First-principles data

dipotassium sulfide (Fm3̄m), +3% axial strain in the [111] direction | HSE06@PBE | calculated band gap 3.30 eV
In3Ga2As5 (R3m), -1.5% biaxial strain in the (0001) plane | DFT (PBEsol) | calculated band gap 0.00 eV
NaTlIn₂Cl₄ (P2/m) | GW (G0W0 from HSE06) | calculated band gap 2.86 eV
Ga₃NAs₂ (P3m1) | PBEsol+SOC | calculated band gap 0.00 eV
MgMoPd₆ (P4/mmm) | HSE06 hybrid DFT | calculated band gap 0.00 eV
ZnSn₂C₃N₆ (C2/m), at a pressure of 16 GPa | HISS+SOC | calculated band gap 0.78 eV
ordered Ga₀.₈Al₀.₂N (I4̄) | DFT-LDA | calculated band gap 2.40 eV [expt.: Ga0.8Al0.2N (alloy, wurtzite, P63mc): band gap 3.88 eV (film, 295 K, optical transmission)]
ordered Ga₀.₂₅Al₀.₇₅As (P4̄3m) | DFT (PBEsol) | calculated band gap 1.06 eV [expt.: Ga0.25Al0.75As (alloy, F-43m): band gap 2.0 eV (300 K, indirect, Schottky barrier photoresponse)]
Pd5AgTe (P4/mmm) | optB88-vdW | calculated band gap 0.00 eV
CsScS₂ (P6₃/mmc), at a pressure of 6 GPa | LDA (VWN)+SOC | calculated band gap 1.27 eV
SrCd₃S₄ (P4/mmm) | LC-ωPBE | calculated band gap 6.02 eV
NaBiHf₂O₆ (R3), +3% axial strain in the [112̄0] direction | r2SCANh | calculated band gap 4.39 eV
HfV₃Ru₄ (P4/mmm) | HSEsol | calculated band gap 0.00 eV
CdIn₂SiN₄ (I4̄2m), at a pressure of 10 GPa | GLLB-SC | calculated band gap 1.58 eV
Ca₂PdNiZn (Imm2), +3% (001) biaxial strain | HSE12s | calculated band gap 0.00 eV
ordered Zn₀.₅Cd₀.₂₅Hg₀.₂₅S₀.₇₅Se₀.₂₅ (Pm), -1.2% (001) biaxial strain | evGW0@r2SCAN | calculated band gap 1.64 eV
In₂Al₂N₃Sb (Cm) | HLE17 | calculated band gap 0.00 eV
RbKNaBi (F-43m) | HSE06 hybrid DFT | calculated band gap 0.55 eV
CsLiZrF₆ (P312) | HSE06 hybrid DFT | calculated band gap 9.19 eV
In₄BiSb₃ (P4̄3m), +2.4% axial strain in the [001] direction | HSE06 hybrid DFT | calculated band gap 0.00 eV
Al₂Se₅ (C2/m), -3% axial strain along [010] at fixed cross-section | SCAN+rVV10 | calculated band gap 1.75 eV
La₂Ag₃Si (Pmm2), at the lattice parameters of La₂Pt₃Si | HSE06 hybrid DFT | calculated band gap 0.00 eV
Ga₄C₃ (R3̄m), +1.6% (0001) biaxial strain | GW (G0W0 from r2SCAN) | calculated band gap 1.07 eV
ordered Mg₀.₅Zn₀.₅SiSb₂ (I4̄) | DFT-LDA | calculated band gap 0.57 eV
TaWN (P4/nmm) | optPBE-vdW | calculated band gap 0.00 eV
CsCl-type RuGa | r2SCAN meta-GGA | calculated band gap 0.00 eV
Al3BP3Sb (Pmm2), on the lattice of Al3BP3As | BEEF-vdW | calculated band gap 0.00 eV
sulfur(IV) oxide (P1), at a pressure of 0.5 GPa | HSE06+D3 | calculated band gap 4.40 eV
LiInSSe (I2₁2₁2₁), +3% axial strain along [100] at fixed cross-section | HISS | calculated band gap 3.24 eV
MgPb3Sn2Te6 (C2/m), at 4 GPa | HISS | calculated band gap 0.76 eV
OsIr₃ (Cmmm) | HSEsol+SOC | calculated band gap 0.00 eV
Cu2ZnGeTe4 (I-4) | r2SCAN+D3(BJ)-ATM+SOC | calculated band gap 0.00 eV